According to DFT (r2SCAN), the (010) surface of TiCu2 (Cmcm) has a work function Φ of 4.63 eV.

At the r²SCANh level, Ti15SnS32 (R-3m) shows a volume per atom of 20.0 A^3/atom.

At the DD-r²SCANH with spin-orbit coupling level, CsAgPSe3 (P21/c) shows a calculated VBM–CBM gap of 2.95 eV. In experiments on CsAgPSe3 (P21/c), the band gap is 2.55 eV (powder, 295 K, diffuse reflectance).

At the DFT (r2SCAN) level, ordered Ba$_{0.8}$Sr$_{0.2}$ZrO$_{3}$ (R-3m) shows a density of 6.00 g/cm^3, a formation energy ΔE$_{cp}$ relative to the most competing phases of 11 meV atom⁻¹ and a cohesive energy (E$_{coh}$) of 6.82 eV per atom.

At the r²SCAN+rVV10 level, a (1 1 -2)-oriented surface of Pt$_{3}$Co$_{7}$ (C2/m) shows a surface formation energy of 2.30 J/m2.

According to r²SCAN+rVV10, the (10-12) surface of NaIrSe2 (P-3m1) has a surface formation energy of 0.82 J/m2.

At the derived from HSE06, and from the study of doping limits (r²SCAN, against HSE06's band edges) level, Ga$_{4}$GeSb$_{2}$Te (I-42m) shows a Fermi energy range ΔE$_{F}$ between the two doping limits of 0.41 eV.

According to hybrid DFT (HSE06), TiFeCoAl (F-43m) has a calculated VBM–CBM gap of 1.45 eV.

According to DFT (r2SCAN), Y15Pt16AgP16 (Fmm2) has a magnetic moment per atom of 0.00 Bohr magnetons per atom.

According to DFT (PBEsol), a (10-12)-oriented surface of Ti$_{3}$GeN$_{2}$ (P6$_{3}$/mmc) has a surface formation energy of 1.91 J/m2.

According to DFT (r2SCAN), the (2-10) surface of Zr15MoO32 (P1) has a surface formation energy of 1.27 J/m2.

According to r²SCAN+rVV10, a (1 0 0)-oriented surface of HgNa$_{2}$SiTe$_{4}$ (I-4) has an ionization potential (IP) of 5.39 eV.